Computed values

* orthorhombic Al2In2P3Sb (space group Amm2): PET-OMat-S (machine-learned potential) volume 25.6 Å³/atom
* monoclinic Sn3Co3Si (space group Cm), under biaxial strain of +1% in the (001) plane: DFT (LDA) volume 16.1 Å³/atom
* trigonal ordered In0.25Ga0.75S (space group P3m1): MACE-MPA-0+D3(BJ) (machine-learned potential) volume 23.0 Å³/atom
* half-Heusler CoNbSb, under biaxial strain of +2.4% in the (001) plane: PET-OMAD-S (machine-learned potential) volume 17.6 Å³/atom
* trigonal Al5InN5Sb (space group P3m1), under biaxial strain of +2% in the (0001) plane: DFT-PBEsol volume 13.8 Å³/atom
* orthorhombic Nb5TaP6 (space group Pmm2): DFT-PBEsol volume 15.6 Å³/atom
* orthorhombic Zn2Hg2CdS5 (space group Imm2), under biaxial strain of -1.5% in the (010) plane: DFT-PBE volume 23.4 Å³/atom
* tetragonal Ti3C2F (space group P-4m2): DFT-PBEsol volume 11.2 Å³/atom
* cubic CsPbBr3 (space group Pm-3m): DFT-PBEsol volume 40.4 Å³/atom; vs measured: volume 40.45 Å³/atom (diffraction)
* AlB4N5 (space group R3m), -1% biaxial strain in the (10-10) plane: DFT-PBEsol volume 6.6 Å³/atom
* Ba2SrTi3O9 (space group P-3m1): MACE-MPA-0 (machine-learned potential) volume 12.8 Å³/atom
* orthorhombic ordered Sc0.6Ga0.4N (space group Immm): MACE-MPA-0 (machine-learned potential) volume 10.8 Å³/atom
* hcp Y (space group P63/mmc): optB88-vdW volume 31.9 Å³/atom; vs measured: volume 33.01 Å³/atom (diffraction)
* monoclinic MoSi3C4 (space group Cm), uniaxially strained by -3% along [001]: MACE-MPA-0 (machine-learned potential) volume 10.9 Å³/atom
* natroxalate (NaCO2), uniaxially strained by +1% along [010]: PET-OMAD-S (machine-learned potential) volume 11.9 Å³/atom; vs measured: unstrained NaCO2 (P21/c): volume 11.92 Å³/atom (295 K, diffraction)
* tetragonal ordered Hf0.5Zr0.5N (space group P4mm), under biaxial strain of -1% in the (001) plane: DFT-PBEsol volume 11.4 Å³/atom